Calculated properties

ZrTiSi (I4/mmm, tetragonal) / DFT (PBEsol) / bulk modulus: 142 GPa
Li7TaO6 (R3, rhombohedral) / r2SCAN meta-GGA / volume: 9.2 Å³ per atom
TiS2 (Pnma, orthorhombic) / r2SCAN+rVV10 / formation energy: -1.48 eV per atom [observed: TiS2 (P-3m1): formation enthalpy -407 kJ/mol (powder, thermochemical tables of Kubaschewski et al.)]
Sr3(AsO4)2 (R-3m, rhombohedral) / HSE06 hybrid DFT / least vertical distance from the electrons' band to the next, near its edge, in HSE06, up to 5 eV: 1.27 eV
ScZr3N4 (Pm-3m, cubic) / DFT (PBEsol) / bulk modulus: 258 GPa
NiIn8Se6(010) surface (Pnnm, orthorhombic), non-spin-polarized / r2SCAN+rVV10 / work function: 4.52 eV
Y4Ru3Pt9 (Pm-3m, cubic) / r2SCAN meta-GGA / volume: 17.0 Å³ per atom
ZnWN2 (P63/mmc), (10-13) surface / r2SCAN meta-GGA / surface energy: 2.14 J/m²
Mn4Pt5 (I4/mmm, tetragonal) / DFT-LDA / volume: 13.4 Å³ per atom
K2SnS3 (P-1, triclinic) / DFT (PBEsol) / net magnetic moment: 0.00 μB per atom
Ag2MgSn2Cl8 (C2/m) / r2SCAN+rVV10 / net magnetic moment: 0.00 μB per atom
BaNbF7(111) surface (Pa-3, cubic) / r2SCAN meta-GGA / surface energy: 0.43 J/m²
K2CdSnO4 (I-4), (112) surface / r2SCAN meta-GGA / surface energy: 0.68 J/m²
TlInCl2(321) surface (Fm-3m, cubic) / r2SCAN+rVV10 / surface energy: 0.28 J/m²
TlBiMoO5 (C2/m, monoclinic) / r2SCAN meta-GGA / net magnetic moment: 0.00 μB per atom
Pt2B (Cmcm) / r2SCAN+rVV10 / density: 17.61 g/cm³ / cohesive energy: 6.40 eV/atom / states at Fermi level: 0.454 per eV per atom
wurtzite AlAs (P6_3mc, hexagonal), Ge on the As site (GeAs) / the study of a defect in HSE06 (with r2SCAN+rVV10's lattice and size correction) / defect's donor level by HSE06, below the conduction-band bottom: 2.37 eV / defect's acceptor level by HSE06, above the valence-band top: 0.43 eV / defect's deepest level by HSE06, from the nearer band edge: 0.43 eV
LiSr2Mg2AlN4 (P1, triclinic) / r2SCAN meta-GGA / shear modulus: 67 GPa / Young's modulus: 164 GPa
MgNiMnO4 (Imma) / r2SCAN+U / calculated least direct gap: 1.56 eV
B-type Tb2O3 / HSE06 hybrid DFT (remark: 4f levels left out) / calculated least direct gap: 5.66 eV [observed: Tb2O3 (Ia-3): band gap 3.8 eV]
BiAsO4 (P21/c) / r2SCAN+rVV10 / net magnetic moment: 0.00 μB per atom
ThZnAsN (P6_3mc, hexagonal) / r2SCAN meta-GGA / volume: 19.3 Å³ per atom
NbW2B (P42/n) / r2SCAN meta-GGA / bulk modulus: 286 GPa
PtS (P42/m) / r2SCAN meta-GGA / volume: 17.2 Å³ per atom [observed: PtS (P42/mmc): volume 18.36 Å³/atom (diffraction)]